Simulation summary

vdW-DF3-opt2 predicts that Co₂Al₂Si (space group P3̄m1) (-1% strain applied along the [0001] axis) has an average volume per atom of 12.7 Å³ per atom.

HSE predicts that Zn3SSe2 (space group Immm) (remark: doubtful: it includes the strain energy of another functional's geometry) has an enthalpy of formation of -0.57 eV atom⁻¹.

MACE-MPA-0 (machine-learned potential) predicts that Ru₂Cu₃ (space group I4/mmm) has an enthalpy of formation of 0.28 eV atom⁻¹.

r2SCAN-L predicts that MoGe (space group P4/nmm) has an average volume per atom of 15.4 Å³ per atom.

GGA-PBEsol predicts that spinel Mg₂GeO₄ has a lowest zone-center optical phonon frequency (negative if imaginary) of 204.2 cm^-1, a lattice thermal conductivity (κxx + κyy + κzz)/3 at 300 K of 31.39 W/mK and an orientation-averaged phonon thermal conductivity at 300 K for isotopically pure material of 32.70 W/mK.

GGA-PBEsol gives AuCu I (-2% strain applied along the [100] axis) an average volume per atom of 14.1 Å³ per atom. When unstrained AuCu (P4/mmm) is measured, the volume is 14.39 Å³/atom (diffraction).

HSE gives CaMn₂As₂ (space group P3̄m1) (remark: not the ground state) a lowest zone-center optical phonon frequency (negative if imaginary) of 94.27 cm^-1.

r²SCAN gives SiC₂N₄ (space group Pn3̄m) a lowest zone-center optical phonon frequency (negative if imaginary) of -65.89 cm^-1, an average electronic part of the relative permittivity of 2.473, a directionally averaged long-wavelength refractive index of 1.573 and a Δn (ne − no) of 0.000.

MS1 gives GeCdSn₂SbAs₃ (space group Cm) an average DOS within approximately ±0.2 eV of the Fermi level of 0.223 states/eV per atom.

HSE gives CaYAuAg (space group F-43m) an average volume per atom of 23.9 Å³ per atom.

DFT-LDA predicts that Ba₃Sb₂O₈ (space group R3̄m) (ε_biax = +2.4% in the (0001) plane) has a theoretical minimum vertical band gap of 2.688 eV.

LAK gives TaInSe₂ (space group P6̄m2) an average DOS within approximately ±0.2 eV of the Fermi level of 0.512 states/eV per atom and an average Fermi velocity of 4.451 10⁵ m/s.